{"formula": "antifluorite Rb₂Te", "sg": "Fm-3m, No. 225", "case": "uniaxial strain ∥ [001]: -3%, transverse dimensions constant", "xc": "HSE", "calculated electronic band gap [eV]": 2.63, "observed": "unstrained Rb2Te (phase not stated): band gap = 3.3 eV"}
{"formula": "AlBNAs", "sg": "R3m, No. 160", "case": "uniaxial strain ∥ [0001]: -3%, transverse dimensions constant", "xc": "PBEsol+D3(BJ)", "calculated electronic band gap [eV]": 0.28}
{"formula": "rock-salt TaC", "sg": "Fm-3m, No. 225", "xc": "r²SCAN", "average DOS within approximately ±0.2 eV of the Fermi level [states/eV per atom]": 0.304, "mean carrier speed at the Fermi energy [10⁵ m/s]": 9.998, "isotropically averaged Drude plasma energy [eV]": 8.443, "orientation-averaged ρλ product [10⁻¹⁶ Ω m²]": 7.000, "observed": "plasma energy = 7.9 eV (fit to optical phase data)"}
{"formula": "ordered Sn₀.₂₅Si₀.₂₅Ge₀.₅", "sg": "P-4m2, No. 115", "xc": "GGA-PBEsol", "incompressibility [GPa]": 64}